Crystal; Symmetry; Case; observed; Theory; Remark; Calculated band gap E_g [eV]
rock salt MgSe; -; -; MgSe (zinc blende, F-43m): band gap = 4.05 eV (300 K); HSE06@PBE; -; 2.65
aluminum arsenide AlAs; -; (110) surface plane, 6.1 Å thin film; bulk AlAs (cubic, F-43m): band gap = 2.16 eV (indirect); HSE06+D3(BJ); -; 0.91
Ga2TeSe; R3m; sheet, 3 layers; GaTe0.5Se0.5 (alloy, monoclinic, C2/m): band gap = 1.8 eV (nanostructure, photoluminescence); r2SCAN+D3(BJ); -; 0.94
tetragonal CsKH2F4; I422; (100) surface plane, 14.8 Å thin film; -; PBE+D3(BJ); doubtful: the cells may differ in a second way, such as a distortion that only some of them made, so their differences needn't come from the stated change; 6.47
intermetallic ThCd3; -; (0001) surface slab, ~10 Å thick, outermost Cd replaced by Zn; -; DFT-PBEsol; -; 0.00
orthorhombic GeSe; -; -; band gap = 1.1 eV (orthorhombic distorted rocksalt); HSE06@PBE; -; 1.11
Na2Li2Ba3SrH12; P-4m2; -; -; DFT-PBE; -; 1.85
orthorhombic GeSiO4; Pmmm; -; -; HSE06@PBE; -; 4.93
triclinic Cd6Zn4S6Te3Se; P1; -; -; HSEsol; -; 1.69
LiP5; Pna21; (100) surface, 5.2 Å film; -; DFT (LDA); -; 0.61
trigonal cadmium zinc telluride CdZnTe2; P3m1; (11-20) surface plane, 4.4 Å thin film; -; HSE06@PBE; -; 3.19
A-type Y2O3; -; (0001) surface plane, 11.8 Å thin film; bulk Y2O3 (cubic, Ia-3): band gap = 5.6 eV; HSE06@PBE; -; 5.74
rhombohedral cadmium titanium tin oxide Cd2TiSnO6; R3; -; -; WC; -; 2.13
rock salt CsCl; Fm-3m; (110) surface plane, 4.9 Å thin film; bulk CsCl (Pm-3m): band gap = 8.3 eV; DFT-HSE06; -; 5.54
orthorhombic intermetallic Ta2WMo2; Fmmm; (010) surface plane, 6.9 Å thin film; -; DFT-PBEsol; -; 0.00
cubic SiGe3C4; Pm-3m; -; -; r2SCAN+rVV10; -; 0.00